Simulation summary

Task: estimate the r2SCAN result for I incorporated on the Se sublattice in Pd5Se2 (space group P-1) (1-in-8 replacement).
Answer: density of states within about 0.4 eV of the Fermi energy 0.599 states/eV per atom

Task: estimate the PBEsol result for Nb substituting for In in chalcopyrite AgInS2 (space group I-42d) (1 in 10).
Answer: total magnetization of the cell 1.919 Bohr magnetons and largest atomic spin magnetic moment 0.899 Bohr magnetons

Task: estimate the HSE06 result for a (100) film of Pd7Cu5 (about 7 Å thick ({10-10} on the underlying hexagonal axes), with Li for the outermost Cu).
Answer: computed band gap 0.00 eV

Q: What does PBEsol give for the (100) surface plane of BaIrRhSi2 (space group I-4m2) (4.1 Å thick)?
A: The density of states within about 0.2 eV of the Fermi energy is 0.475 states/eV per atom.

Q: What does HSE06 give for the (001) surface of Mg2PdSn2 (space group I41/amd) (4.9 Å film) (remark: doubtful)?
A: The work function φ is 3.99 eV.

Q: What does HISS give for Ni substituting for Fe in FePt3 (space group P4/mmm) (1 in 8)?
A: The density of states within about 0.4 eV of the Fermi energy is 0.338 states/eV per atom, the spin polarisation near the Fermi level is -7.47 %, the total magnetization of the cell is 8.854 Bohr magnetons and the largest atomic spin magnetic moment is 4.028 Bohr magnetons.

Task: estimate the WC result for α-Zr2N2S.
Answer: computed band gap 0.46 eV
When Zr2N2S (P63/mmc) is measured, the optical gap is 2.9 eV (film, nanostructure, 99 nm, ellipsometry).

Q: What does PBEsol give for Zr4PtCu (space group P4/mmm)?
A: The lowest zone-center optical phonon frequency (negative if imaginary) is 75.38 cm^-1.

Q: What does HSE12s give for the (100) surface plane of LaPtPdGa2 (space group P4/nmm) (6.5 Å thick) (remark: doubtful: it includes the strain energy of another functional's geometry)?
A: The surface energy is 1.17 J/m^2.

Task: estimate the PBEsol result for SrPb2Te2Se (space group Immm).
Answer: volume 32.6 Å3/atom

Task: estimate the N12 result for the (100) surface plane of Ni4Cu3Al (space group I4/mmm) (7.2 Å thick) (remark: doubtful: it includes the strain energy of another functional's geometry).
Answer: surface energy 2.04 J/m^2

Q: What does PBEsol+DMFT give for Mg25Mn2Se27 (space group I-4m2) (middle dopant–dopant configuration)?
A: The long-time d-shell moment in the paramagnet (maximum over sites) is 4.836 Bohr magnetons and the largest instantaneous d-shell magnetic moment is 4.853 Bohr magnetons.

Q: What does r2SCAN give for Pb incorporated on the In sublattice (site 2 of 3) in In3Al2N3P2 (space group Cm) (1-in-9 replacement)?
A: The ΔE_sub is 2.05 eV.

Q: What does revTPSS give for Ru incorporated on the Co sublattice (12-fold site) in Co2Al5 (space group P63/mmc) (1-in-8 replacement)?
A: The density of states within about 0.4 eV of the Fermi energy is 0.353 states/eV per atom.

Q: What does HISS+SOC give for the (110) surface of Sr2OTe (space group Cmcm) (4.1 Å film) (remark: doubtful: it includes the strain energy of another functional's geometry)?
A: The surface energy is 0.51 J/m^2.

Q: What does LDA give for the (001) surface plane of VNbO4 (space group P2/c) (10.0 Å thick)?
A: The density of states within about 0.2 eV of the Fermi energy is 0.579 states/eV per atom, the spin polarisation near the Fermi level is 99.95 % and the largest atomic spin magnetic moment is 1.688 Bohr magnetons.